Computed values

At the r2SCAN level, the (001) surface of ZrTi4N5 in I4/m (6.4 Å film) (remark: doubtful) shows a density of states within about 0.2 eV of the Fermi level of 0.450 states/eV per atom. At the r2SCAN level, the (10-10) surface of ScOs2 in P63/mmc (4.5 Å film) shows a density of states within about 0.2 eV of the Fermi level of 1.302 states/eV per atom. At the LDA level, the (001) facet of orthorhombic RuAs in Pnma (6.3 Å thick layer) shows a density of states within about 0.2 eV of the Fermi level of 0.812 states/eV per atom. According to PBEsol, the (100) facet of orthorhombic MgZn$_3$S$_4$ in Pmn2$_1$ (7.7 Å thick layer) has a calculated band gap of 2.82 eV. Experiment gives Zn0.75Mg0.25S (alloy, P63mc) a band gap of 3.95 eV (film, 300 K, optical transmission). According to PBE+D3(BJ), monoclinic Zr$_2$Se$_3$S$_3$ in Pm has a volume of 21.8 Å³/atom. According to PBE+D3(BJ), 1T-SnSe2 in P-3m1 has a lattice constant a of 3.835 Å, a lattice constant c of 5.999 Å, a density of 6.013 g/cm³, a mean distance to the nearest neighbour of 2.727 Å and a mean spacing of the layers of 5.999 Å. In experiments on SnSe2 (P-3m1), a = 3.811 Å (CdI2 type (C6)) and the density is 6.01 g/cm³ (trigonal). According to PBE, the (110) surface of ZnTe in F-43m (13.1 Å film) has an ionization energy of 5.19 eV. When it is measured, the ionisation energy is 5.76 eV ((110) face). According to SevenNet-0 (machine-learned potential), $\mathrm{Li_{i}}^{0}$ in chalcopyrite ZnSiAs$_2$ (32 atoms per supercell, pure elements as reference) has a defect formation energy of -0.73 eV. At the r2SCAN+D3(BJ)-ATM level, WSSe in Pm shows an energy of formation of -0.80 eV/atom. According to PW91, monoclinic HgMgZn$_4$S$_4$Se$_2$ in Cm (remark: doubtful: it includes the strain energy of another functional's geometry) has an energy of mixing from HgZn5S4Se2 and HgMg5S4Se2 in the Cm structure of 4.850 meV/atom. According to vdW-DF-cx, the (110) surface of W in Im-3m (20.1 Å film) has a work function of 4.94 eV. Measurements on it find a work function of 5 eV (single crystal, (110) face, thermionic emission). According to MACE-MPA-0 (machine-learned potential), rocksalt TlCl has a volume of 35.0 Å³/atom. Measurements on TlCl (Pm-3m) find a volume of 29.68 Å³/atom (diffraction). According to SevenNet-0 (machine-learned potential), the (11-20) facet of trigonal MgCdSSe in P3m1 (6.3 Å thick layer) has a surface energy of 0.39 J/m2. At the HSE06@PBE level, the (010) facet of monoclinic Al$_4$As$_3$Sb in Cm (8.3 Å thick layer) shows an ionization energy of 5.57 eV. At the EAM (force field) level, the (11-20) facet of rhombohedral CoFe in R-3m (7.6 Å thick layer) shows a surface energy of 2.01 J/m2. According to Stillinger-Weber (force field), zincblende ZnSe has a volume of 22.8 Å³/atom. When ZnSe (F-43m) is measured, the volume is 22.55 Å³/atom (diffraction). At the vdW-DF-cx level, a two-dimensional structure of rhombohedral NbSSe in R3m (3 monolayers) (remark: doubtful) shows a work function of 5.87 eV. According to revPBE, a (110)-oriented film of CoTi (slab thickness of about 8 Å) has a net moment of 0.12 μB/atom. According to PBE, tetragonal Sc$_2$O$_2$Se in I4/mmm has a lattice constant a of 3.629 Å, a lattice constant c of 11.40 Å, a density of 4.444 g/cm³, a mean distance to the nearest neighbour of 2.295 Å and a mean distance from Sc to its 4 nearest neighbours of 2.080 Å. At the PBEsol level, the (111) facet of face-centered cubic Au (18.8 Å thick layer) shows a surface energy of 0.97 J/m2. Measurements on Au (fcc, Fm-3m) find a mean surface energy of 1.4 J/m². At the GFN1-xTB (tight binding) level, a two-dimensional structure of ZrPt$_2$Se$_2$S$_4$ (remark: doubtful) shows a mean electron mass of 0.81 m_e. According to HSE06@PBE, the (110) facet of B1 PbSe (13.1 Å thick layer) has an electron affinity of 3.64 eV. In experiments on PbSe (Fm-3m), the electron affinity is 4.2 eV. According to PBE, the (110) facet of tetragonal CdZnTe$_2$ in I-42d (8.9 Å thick layer) has an ionization energy of 5.33 eV. According to PBEsol, the (11-20) facet of trigonal CdZnO$_2$ in P3m1 (10.1 Å thick layer) has a mean distance to the nearest neighbour of 1.980 Å, a distance between the film's outermost nuclei of 8.876 Å and a shortest distance between two atoms of 1.860 Å. At the rev-vdW-DF2 level, $\mathrm{Ti_{Sb}}$ (site 3 of 3) in monoclinic BiSb$_3$SeTe$_5$ in Cm (1 of 9 replaced) shows a net spin moment of the cell of 0.996 μB and a largest spin moment on one atom of 0.799 μB. At the PBEsol level, monoclinic Sb$_4$Se$_3$Te$_3$ in C2/m (remark: doubtful: it includes the strain energy of another functional's geometry) shows an energy of formation of -0.17 eV/atom. According to r2SCAN, $\mathrm{Ti_{Cr}}$ in Z-phase NbCrN (1 of 8 replaced) has a density of states within about 0.4 eV of the Fermi level of 0.370 states/eV per atom. According to r2SCAN+D3(BJ), $\mathrm{As_{S}}$ (site 3 of 7) in trigonal Mo$_4$S$_7$Se in P3m1 (4.76% As substitution) has a calculated widest gap near the Fermi level of 0.453 eV and a calculated gap between filled and empty levels of 0.000 eV. At the MACE-MPA-0 (machine-learned potential) level, the (11-20) facet of hexagonal WCo in P-6m2 (6.7 Å thick layer) shows a surface energy of 2.70 J/m2. According to PBEsol, a (10-10)-oriented film of Ru (slab thickness of about 9 Å) has a work function of 4.86 eV. According to optB88-vdW, HfNbW2C3 in R3m has a density of states within about 0.4 eV of the Fermi level of 0.295 states/eV per atom. According to optB88-vdW, $\mathrm{Vac_{Nb}}^{0}$ in orthorhombic Ta$_2$NbSi$_6$ in C222 (supercell of 36 atoms) has a density of states within about 0.4 eV of the Fermi level of 0.303 states/eV per atom.